Simulation summary

DFT-LDA run on Mg2TiSiO6 (space group #146) finished: bulk modulus K = 193 GPa
DFT (PBE) run on B27 TiSi, -1% uniaxial strain along [100] finished: volume per atom = 14.8 Å³/atom
DFT (PBE) run on Ge5S2Se3 (space group #12), at 0.5 GPa finished: volume per atom = 21.6 Å³/atom
DFT-LDA run on TlAlSb2 (space group #115) (remark: doubtful) finished: elastic stiffness c44 = 27.51 GPa, Poisson's ratio (Voigt–Reuss–Hill average) = 0.323, longitudinal sound velocity vl (polycrystalline) = 3.429 km s⁻¹, transverse elastic wave velocity in the polycrystal = 1.755 km s⁻¹, Debye temperature ΘD from the average sound velocity = 183.9 K
PBE+D3(BJ) run on 1T-HfS2 (space group #164), -1.2% biaxial strain in the (0001) plane finished: relative change in the (0001) interplanar spacing = 0.429 %
MACE-MPA-0 (machine-learned potential) run on ScTaPt2Ga2 (space group #26) finished: formation energy per atom = -0.76 eV/atom
DFT (PBEsol) run on NbP (space group #109) finished: elastic stiffness c44 = 96.99 GPa, Poisson's ratio (Voigt–Reuss–Hill average) = 0.271, longitudinal sound velocity vl (polycrystalline) = 7.301 km s⁻¹, transverse elastic wave velocity in the polycrystal = 4.093 km s⁻¹, Debye temperature ΘD from the average sound velocity = 541.7 K; vs experiment: C44 109 GPa (tetragonal non-centrosymmetric, single crystal, 77 K, ultrasound pulse-echo)
r²SCAN+D3(BJ) run on InGaS2 (space group #186), -1.5% biaxial strain in the (0001) plane finished: volume per atom = 23.3 Å³/atom
r²SCAN+SOC run on cubic perovskite PbSnO3 (remark: doubtful) finished: orientationally averaged effective hole mass (harmonic average) = 1.386 m_0
AM05 run on Ru3CoAl6 (space group #156) finished: density of states N(E) averaged over approximately EF ± 0.2 eV = 0.504 states/eV per atom
rigid-ion Morse (force field) run on Sr3MgO4 (space group #123) finished: Hill-averaged shear modulus GH = 45.71 GPa, aggregate Young's modulus Y (VRH) = 115.8 GPa, elastic stiffness c11 = 134.9 GPa, elastic stiffness c12 = 70.94 GPa, elastic stiffness c13 = 35.87 GPa, elastic stiffness c33 = 190.6 GPa
DFT (PBE) run on InCu7O4 (space group #12), +1% uniaxial strain along [001] finished: longest In–neighbour distance in the first coordination sphere = 2.550 Å, average strain perpendicular to the loading direction = -0.472 %
DFT (PBEsol) run on CsScCl4 (space group #137), -1% biaxial strain in the (001) plane finished: volume per atom = 36.7 Å³/atom
PW91 run on Ti4MoCN4 (space group #160) finished: density of states N(E) averaged over approximately EF ± 0.2 eV = 0.431 states/eV per atom
DFT (PBEsol) run on Mo4RuCo (space group #166), at 1.5 GPa finished: density of states N(E) averaged over approximately EF ± 0.2 eV = 1.361 states/eV per atom
PBE0@PBE run on Mg2CdZnSe4 (space group Pm) finished: calculated minimum direct band gap = 3.124 eV
DFT (PBEsol) run on ZrTiSi4 (space group #22), +1% uniaxial strain along [001] finished: volume per atom = 15.2 Å³/atom
DFT (PBE) run on Hg2SSe (space group #156) finished: lowest zone-centre optic mode frequency (negative when imaginary) = 21.55 1/cm
PBE+D3(BJ) run on Sn3SiSe8 (space group P-3m1) finished: formation energy per atom = -0.33 eV/atom
DFT (PBEsol) run on GaAlS3 (space group #8) finished: average electron effective mass = 0.56 m_0
GFN1-xTB (tight binding) run on Co2Ni3Si10 (space group #139) finished: volume per atom = 14.3 Å³/atom
DFT (PBEsol) run on Li2FCl (space group #123) (remark: doubtful) finished: orientationally averaged effective hole mass (harmonic average) = 0.927 m_0
DFT (PBEsol) run on wurtzite MgO finished: formation energy per atom = -2.67 eV/atom; vs experiment: MgO (Fm-3m): formation enthalpy -601.7 kJ/mol (298 K, Kubaschewski thermochemical tables)
PET-OMat-S+D3(BJ) (machine-learned potential) run on CsRbCa2I6 (space group #123) finished: Hill-averaged shear modulus GH = 9.14 GPa, aggregate Young's modulus Y (VRH) = 23.30 GPa, elastic stiffness c11 = 38.93 GPa, elastic stiffness c12 = 6.51 GPa, elastic stiffness c13 = 6.20 GPa, elastic stiffness c33 = 39.17 GPa